{"formula": "Eu₂NH₂", "sg": "P3̄m1, No. 164", "xc": "r2SCAN meta-GGA", "calculated density [g/cm3]": 7.14, "formation energy with respect to competing phases [meV/atom]": 21, "energy of cohesion [eV atom⁻¹]": 3.61, "DOS at the Fermi level [per eV per atom]": 1.24}
{"formula": "Y13Rh4Sb9Te4", "sg": "R3", "xc": "r2SCAN meta-GGA", "calculated density [g/cm3]": 6.34, "formation energy with respect to competing phases [meV/atom]": 21, "energy of cohesion [eV atom⁻¹]": 4.91, "DOS at the Fermi level [per eV per atom]": 0.13}
{"formula": "Na₃FeO₂", "sg": "C2/m, No. 12", "xc": "r2SCAN meta-GGA", "formation energy per atom [eV atom⁻¹]": -1.26}
{"formula": "HgO", "sg": "Cmcm", "xc": "r2SCAN+rVV10", "volume per atom [Å³ per atom]": 16.3, "experiment": "HgO (Imm2): volume = 16.13 Å³/atom (diffraction)"}
{"formula": "RaAl₂O₄", "sg": "I4̄, No. 82", "xc": "HSE06 hybrid DFT", "volume per atom [Å³ per atom]": 16.6}
{"formula": "Li₂Mn₂O₅", "sg": "C2/m, No. 12", "xc": "r2SCAN+U", "remark": "the magnetic order is undecided", "net magnetic moment μ [Bohr magnetons per atom]": 0.67}
{"formula": "NaAgIn₂S₄", "sg": "P2/m, No. 10", "xc": "HSE06 hybrid DFT", "volume per atom [Å³ per atom]": 20.5}
{"formula": "WMo3B2", "sg": "Fmm2", "xc": "r2SCAN meta-GGA", "volume per atom [Å³ per atom]": 12.2}
{"formula": "VMo3Ni2B4", "sg": "Pmm2", "xc": "r2SCAN meta-GGA", "volume per atom [Å³ per atom]": 10.0}
{"formula": "LuNbOs₂", "sg": "P4/mmm, No. 123", "xc": "r2SCAN meta-GGA", "formation energy per atom [eV atom⁻¹]": -0.39}
{"formula": "Lu2Se3", "sg": "Fddd", "xc": "HSE06 hybrid DFT", "calculated lowest direct bandgap [eV]": 1.99}
{"formula": "YPd₂In", "sg": "Fm3̄m, No. 225", "xc": "r2SCAN meta-GGA", "K0 [GPa]": 114}
{"formula": "KAlTiO₄", "sg": "P6₃, No. 173", "xc": "HSE06 hybrid DFT", "calculated lowest direct bandgap [eV]": 6.09}
{"formula": "ErIr₂Si", "sg": "R3̄m, No. 166", "xc": "DFT (PBE)", "formation energy per atom [eV atom⁻¹]": -0.98}
{"formula": "CsGeF3", "sg": "R3m", "xc": "r2SCAN meta-GGA", "calculated density [g/cm3]": 4.09, "energy of cohesion [eV atom⁻¹]": 4.06}
{"formula": "NbReO6", "sg": "P1", "xc": "r2SCAN+U", "formation energy per atom [eV atom⁻¹]": -2.29}
{"formula": "AgCu₂NbSe₄", "sg": "I4̄2m, No. 121", "xc": "vdW-DF-cx", "volume per atom [Å³ per atom]": 21.8}
{"formula": "TaNb4MoAl2", "sg": "P-4m2", "xc": "r2SCAN+rVV10", "calculated density [g/cm3]": 8.64, "energy of cohesion [eV atom⁻¹]": 6.33, "DOS at the Fermi level [per eV per atom]": 1.21}
{"formula": "PtSnBr₆", "sg": "R3, No. 146", "xc": "r2SCAN+rVV10", "calculated band gap [eV]": 0.99}
{"formula": "Cs₃NiSiO₅", "sg": "P2₁, No. 4", "xc": "r2SCAN+U", "largest local moment [μ_B]": 0.95, "magnetisation μ0M [T]": 0.00, "magnetic energy difference ΔE = E_other − EFM (lowest-energy other order) [meV per magnetic atom]": -3.3}
{"formula": "NaGdMnF₆", "sg": "P3, No. 143", "xc": "DFT (PBE)", "volume per atom [Å³ per atom]": 12.6}
{"formula": "FeTeI", "sg": "Pmn2₁, No. 31", "xc": "r2SCAN+rVV10", "largest local moment [μ_B]": 3.45, "magnetisation μ0M [T]": 0.00, "magnetic energy difference ΔE = E_other − EFM (lowest-energy other order) [meV per magnetic atom]": -342}
{"formula": "AlMoO₄", "sg": "Cmmm, No. 65", "xc": "r2SCAN+U", "formation energy per atom [eV atom⁻¹]": -2.55}
{"formula": "SrIr₂Ge₂", "sg": "I4/mmm, No. 139", "xc": "r2SCAN meta-GGA", "K0 [GPa]": 105}